Simulation summary

HSE06 hybrid DFT gives Zn₂SnSiSb₄ (space group I4̄, tetragonal) a calculated Eg (direct) of 0.92 eV, a calculated fundamental gap including spin–orbit effects of 0.69 eV, a ρ of 5.37 g/cm³ and an energy above the convex hull of competing phases of 31 meV atom⁻¹.

r2SCAN meta-GGA predicts that Na₂InAlSn₄(120) surface (space group P2₁, monoclinic) (remark: may be polar) has a γ_surf of 0.6 J m⁻².

r²SCAN+rVV10 gives BiSb₃O₆(010) surface (space group P2₁, monoclinic) a γ_surf of 0.3 J m⁻².

r²SCAN, with independent particles gives Ta2W3Si10 (space group I4/mmm) (gap: HSE06, wavelength: 365, period: 100, width: 28, height: 150) a 365 nm refractive index (RI) of the film of 4.08 and a 365 nm k value of the film of 2.43.

B3LYP gives rutile GeO2 (space group P42/mnm) a cell volume per atom of 10 Å³ per atom. Measurements on GeO2 (P42/mnm) find a volume of 9.21 Å³/atom (diffraction).

DFT-LDA predicts that orthorhombic Mo₂C(121) surface has an E_vac − EF of 4.9 eV. As measured, Mo2C (phase not stated) has a work function of 4.74 eV.

HSE06 hybrid DFT predicts that TlAg₂Ga₃Al₄S₁₂ (space group P2₁, monoclinic) has a calculated Eg (direct) of 3.65 eV.

r²SCAN+U gives MgCoCr₄O₈ (space group F4̄3m, cubic) a net spin moment of 0.0 μB/atom.

r2SCAN meta-GGA predicts that LiNbGa₂ (space group P4/mmm, tetragonal) has a r2SCAN resistivity of a square wire of width 8 nm at 300 K of 25.4 μΩ-cm.

Meep, on r²SCAN gives PrIr2Si2 (space group Pnma) an image contrast of the mask's dense lines of 96.1 % and a two-pitch best-focus delta of the mask of 6.2 nm.

GGA-PBEsol gives Y4ZrRuRhN (space group C2) a cell volume per atom of 21 Å³ per atom.

r2SCAN meta-GGA gives ScGaTeO₆ (space group P4₂nm, tetragonal) a compression modulus of 199 GPa.